## La2SiO4(CO3) (P-1)
r2SCAN meta-GGA results
computed band gap Eg: 4.85 eV

## TiTa2O6 (C2/m, #12)
r2SCAN+U results
computed band gap Eg: 0.00 eV

## LaTe2 (Pma2)
r2SCAN+rVV10 results
computed band gap Eg: 0.00 eV

## LiAl2(OH)6Cl (P63/mcm)
r2SCAN+rVV10 results
computed band gap Eg: 5.64 eV

## Li6VCl8 Suzuki phase
r2SCAN+U results
computed band gap Eg: 3.44 eV

## Mo2C (P-3m1, #164)
r2SCAN meta-GGA results
computed band gap Eg: 0.00 eV
expt.: Mo2C (phase not stated): band gap = 0 eV (a metal, no gap)

## CaNb2O6 (P-31m, #162)
r2SCAN meta-GGA results
computed band gap Eg: 4.09 eV

## BaAg2SnSeS3 (P1)
r2SCAN+rVV10 results
computed band gap Eg: 0.64 eV

## CrGe (P2_13, #198)
r2SCAN meta-GGA results
computed band gap Eg: 0.00 eV

## Sb2Se2S (R-3m, #166)
r2SCAN+rVV10 results
computed band gap Eg: 0.12 eV
expt.: Sb2Se2S (alloy, Pnma): band gap = 1.25 eV (nanostructure, optical absorption)

## orthorhombic perovskite ScCrO3
r2SCAN+U results
computed band gap Eg: 2.90 eV

## LaBS3 (Pna2_1, #33)
r2SCAN meta-GGA results
computed band gap Eg: 2.78 eV
expt.: band gap = 3.18 eV

## farringtonite-type Co3(PO4)2
r2SCAN+U results
computed band gap Eg: 3.61 eV

## AcOBr (P4/nmm, #129)
r2SCAN meta-GGA results
computed band gap Eg: 4.73 eV

## Na3MgHP2O8 (P-1, #2)
r2SCAN meta-GGA results
computed band gap Eg: 5.84 eV

## Ag2CrF6 (P-1, #2)
r2SCAN+U results
computed band gap Eg: 0.00 eV

## Ce3AgSiS7 (P6_3, #173)
r2SCAN meta-GGA results
computed band gap Eg: 0.92 eV

## AgPSe (Pnma)
r2SCAN meta-GGA results
computed band gap Eg: 0.00 eV

## MgMoF6 (R-3, #148)
r2SCAN+U results
computed band gap Eg: 1.95 eV

## CsMnI3 (P6_3/mmc, #194)
r2SCAN+U+rVV10 results
computed band gap Eg: 3.30 eV

## BaCu2SiS4 (I222, #23)
r2SCAN meta-GGA results
computed band gap Eg: 1.38 eV

## Ca2WO5 (C2, #5)
r2SCAN meta-GGA results
computed band gap Eg: 3.95 eV

## Tb6RhBr10 (P-1, #2)
r2SCAN+rVV10 results
remark: 4f levels left out
computed band gap Eg: 0.10 eV

## KCuNpS3 (Cmcm, #63)
r2SCAN meta-GGA results
computed band gap Eg: 0.93 eV

## Chevrel phase InMo6S8
r2SCAN meta-GGA results
computed band gap Eg: 0.00 eV

## CuGaGeTe4 (I-4, #82)
r2SCAN+rVV10 results
computed band gap Eg: 0.37 eV

## SrLa3Mn3CrO12 (R3, #146)
r2SCAN+U results
computed band gap Eg: 0.46 eV

## LaGdO3 (Pnma, #62)
r2SCAN meta-GGA results
computed band gap Eg: 4.73 eV

## TiNb2O7 (Cm, #8)
r2SCAN meta-GGA results
computed band gap Eg: 1.90 eV

## Ba2InO3Br (P4/nmm)
r2SCAN meta-GGA results
computed band gap Eg: 2.53 eV

## Zn3GaB6PO12 (R3m, #160)
r2SCAN meta-GGA results
computed band gap Eg: 4.80 eV

## Mg2CdZn2Se5 (Imm2, #44)
r2SCAN+rVV10 results
computed band gap Eg: 1.95 eV